Benchmark for Li3LaAs2 (P-3m1)

Lattice constant a. Calculations give 4.335 Å with HSE06, 4.339 Å with r²SCAN and 4.308 Å with PBEsol. In the lab it is 4.357 Å (single crystal, single-crystal X-ray diffraction).

Lattice constant c. Calculations give 6.961 Å with PBEsol, 7.057 Å with r²SCAN and 7.036 Å with HSE06. In the lab it is 7.108 Å (single crystal, single-crystal X-ray diffraction).